Calculated properties

Ni₃InAl₂ (P4/mmm, no. 123) by HSE -> density of states N(E) averaged over approximately EF ± 0.2 eV 0.269 states/eV per atom
Al₂BiSbTe₄ (P2/m, no. 10), pressure: 1 GPa by GGA-PBEsol -> density of states N(E) averaged over approximately EF ± 0.2 eV 0.449 states/eV per atom
CoCu (Pm3̄m, no. 221) by TM -> density of states N(E) averaged over approximately EF ± 0.2 eV 0.870 states/eV per atom, avg. Fermi velocity vF 3.408 10⁵ m/s, electron spin polarization in an energy window around EF -61.47 %, maximum spin magnetic moment on a single atom 1.534 μ_B
NiMoO3 (R-3), +2% biaxial strain in the (0001) plane by rVV10 -> density of states N(E) averaged over approximately EF ± 0.2 eV 0.417 states/eV per atom, electron spin polarization in an energy window around EF 33.86 %, maximum spin magnetic moment on a single atom 1.186 μ_B
δ′-NbN (P63/mmc), -0.8% uniaxial strain along [0001] by GGA-PBEsol -> density of states N(E) averaged over approximately EF ± 0.2 eV 0.208 states/eV per atom, avg. Fermi velocity vF 4.878 10⁵ m/s, Drude ħω_p (rms average over x, y and z) 3.610 eV, intraband plasma frequency ωp (E ∥ ab) 3.372 eV, ħω_p,c 4.042 eV, (ρλ)_avg over directions 19.67 10⁻¹⁶ Ω m² [observed: NbN (Fm-3m): plasma energy = 8.89 eV (film, Drude-Lorentz fit to a published dielectric function), plasma energy = 10.6 eV (film, ellipsometry), plasma energy = 7.17 eV (film, 295 K, Drude-Lorentz fit to published optical spectra)]
TiCo₂Ni (P4/mmm, no. 123) by r2SCAN-L -> density of states N(E) averaged over approximately EF ± 0.2 eV 0.743 states/eV per atom, avg. Fermi velocity vF 2.630 10⁵ m/s, electron spin polarization in an energy window around EF -81.55 %, maximum spin magnetic moment on a single atom 1.100 μ_B
CrNi₂ (P6₃/mmc, no. 194), in the unit cell of CrRh₂ by PBEsol+SOC -> density of states N(E) averaged over approximately EF ± 0.2 eV 1.683 states/eV per atom, maximum spin magnetic moment on a single atom 0.310 μ_B, largest orbital moment magnitude on any atom 0.020 μ_B
MoV2S6 (R-3), +1.6% uniaxial strain along [11-20] by LDA -> density of states N(E) averaged over approximately EF ± 0.2 eV 0.583 states/eV per atom, E(ε) − E(0) 2.682 meV atom⁻¹, applied uniaxial stress (σ > 0 for tension) 2.893 GPa